DFT results

According to PBE+D3(BJ), 2H-SnS2 in P-3m1 has a lowest Γ-point phonon frequency excluding acoustic modes (imaginary reported as negative) of 200.6 cm⁻¹.

At the EAM (force field) level, Fe6CoPt in P4/mmm (+2% biaxial strain in the (001) plane) shows an energy relative to the unstrained structure of 6.313 meV atom⁻¹ and an average of the two in-plane principal stresses (tension taken as positive) of 4.384 GPa.

According to HSE06 hybrid DFT, SnSSe in C2/m has a theoretical min. direct gap of 1.727 eV.

According to DFT-LDA, TiSi2C3 in P3m1 (remark: doubtful: it includes the strain energy of another functional's geometry) has a ΔHf of 0.34 eV atom⁻¹.

At the DFT (PBE) level, Mn6SnBi in P-6m2 (-1% biaxial strain in the (11-20) plane) shows a density of electronic states g(E) within roughly 0.2 eV on either side of the Fermi level of 0.817 states/eV per atom, a near-EF spin polarization of 5.69 %, a max. atomic spin moment ms of 1.760 Bohr magnetons, an energy relative to the unstrained structure of 2.109 meV atom⁻¹ and an average of the two in-plane principal stresses (tension taken as positive) of -2.630 GPa.

Measurements on KLi6BiO6 (R-3m) find a volume of 10.65 Å³/atom (293 K, diffraction). According to DFT (PBE), KLi6BiO6 in R-3m has a cell volume per atom of 11.0 Å^3/atom.

According to HSE06 hybrid DFT, Ge2STe in Cm has a theoretical min. direct gap of 0.989 eV.

According to DFT (PBE), KBiTi2O6 in Amm2 has a ΔHf of -2.45 eV atom⁻¹.

At the DFT (PBEsol) level, MgCdHF3 in Cmcm (at 3 GPa) shows a unit-cell parameter a of 6.870 Å, a unit-cell edge length b of 6.377 Å, a length of lattice vector c of 6.587 Å, a mass per unit volume of 4.482 g/cc, an average nearest-neighbor distance ⟨dNN⟩ of 1.880 Å and a shortest H–neighbor distance in the first coordination shell of 1.760 Å.

According to DFT (PBE), Co2ZrSi2 in I4/mmm (+3% uniaxial strain along [001], other dimensions held) has a density of electronic states g(E) within roughly 0.2 eV on either side of the Fermi level of 0.520 states/eV per atom, an energy relative to the unstrained structure of 11.49 meV atom⁻¹ and a uniaxial stress σ (positive in tension) of 8.961 GPa.

At the r2SCAN+D3(BJ) level, TaW2ReS8 in P2/m shows an average W-site bond length (6 nearest neighbors) of 2.418 Å.

At the PET-OMat-S (machine-learned potential) level, PdNiSi in P-62m (-1% biaxial strain in the (11-20) plane) shows an energy relative to the unstrained structure of 1.681 meV atom⁻¹ and an average of the two in-plane principal stresses (tension taken as positive) of -2.147 GPa.

According to SevenNet-l3i5 (machine-learned potential), Zr2TiSiO8 in Cmmm has a cell volume per atom of 11.3 Å^3/atom.

Experimentally, GaP (F-43m) has an electronic permittivity of 9.075 (single crystal). At the r2SCAN meta-GGA level, wurtzite GaP in P63mc shows a lowest Γ-point phonon frequency excluding acoustic modes (imaginary reported as negative) of 81.72 cm⁻¹ and an average high-frequency dielectric constant of 9.188.

At the DFT-LDA level, Ge2OS in P-4m2 shows a cell volume per atom of 16.6 Å^3/atom.

At the PW91 level, VPtSi in F-43m shows a density of electronic states g(E) within roughly 0.2 eV on either side of the Fermi level of 0.761 states/eV per atom, a mean carrier speed at the Fermi energy of 1.690 10⁵ m/s, a near-EF spin polarization of 99.47 % and a max. atomic spin moment ms of 1.119 Bohr magnetons.

According to DFT (PBE), a 2D form of GaN has an electron affinity χ of 3.12 eV.

According to rSCAN, a 2D form of CrPS4 has a net spin moment of 0.50 μB per atom.

At the SevenNet-l3i5 (machine-learned potential) level, Ti2Nb3VN6 in P3m1 (remark: without LO-TO splitting) shows a highest Γ-point phonon frequency of 637 cm⁻¹.

According to rigid-ion Morse (force field), Li2SrSiO4 in P3121 has a cell volume per atom of 11.7 Å^3/atom.

At the optB88-vdW level, Hf2Zr2C3As in R-3m shows a theoretical Eg of 0.00 eV.

According to DFT (PBEsol), K2La2SiC3O12 in Pm has an effective mass of electrons of 1.01 m_e.

As measured, BN (hexagonal layered, P63/mmc) has a smallest direct gap of 6.36 eV (film, 300 K, photocurrent excitation spectroscopy). According to HSE06@PBE, BN in P-6m2 (+3% uniaxial strain along [11-20]) has a theoretical min. direct gap of 5.669 eV.

In experiments on unstrained ZnSe0.5Te0.5 (alloy, F-43m), the band gap is 2.12 eV. According to PBEsol+D3(BJ), Zn2SeTe in R3m (+1.5% biaxial strain in the (0001) plane) has a theoretical Eg of 0.61 eV.

At the r2SCAN meta-GGA level, Ta2AsP in Imm2 (+4.5% uniaxial strain along [010]) shows a cell volume per atom of 16.8 Å^3/atom.

At the DFT-LDA level, TiCr2Ge6 in C222 shows a theoretical Eg of 0.00 eV.

When unstrained TiO2 (anatase, I41/amd) is measured, the band gap is 3.2 eV. At the HSE06 hybrid DFT level, baddeleyite-type TiO2 (+1% biaxial strain in the (100) plane) shows a theoretical Eg of 3.63 eV.

According to DFT (PBEsol), OsCo in Pm-3m has a density of electronic states g(E) within roughly 0.2 eV on either side of the Fermi level of 1.668 states/eV per atom, a mean carrier speed at the Fermi energy of 3.017 10⁵ m/s, a near-EF spin polarization of -63.43 % and a max. atomic spin moment ms of 1.196 Bohr magnetons.

Experimentally, NiFe (alloy, Fm-3m) has an ordered moment of 2.6 μB (for Fe, neutron diffuse scattering). At the DFT (PBEsol) level, NiFe in R-3m shows a density of electronic states g(E) within roughly 0.2 eV on either side of the Fermi level of 0.896 states/eV per atom, a mean carrier speed at the Fermi energy of 3.531 10⁵ m/s, a near-EF spin polarization of -46.50 % and a max. atomic spin moment ms of 2.429 Bohr magnetons.

According to EAM (force field), Fe2PtCo in I4/mmm has a cell volume per atom of 11.9 Å^3/atom.

At the DFT (PBEsol) level, PbGe7 in P3m1 shows a density of electronic states g(E) within roughly 0.2 eV on either side of the Fermi level of 0.148 states/eV per atom.

According to DFT (PBE), NbSiC2 in P-4m2 has a lowest Γ-point phonon frequency excluding acoustic modes (imaginary reported as negative) of 194.4 cm⁻¹.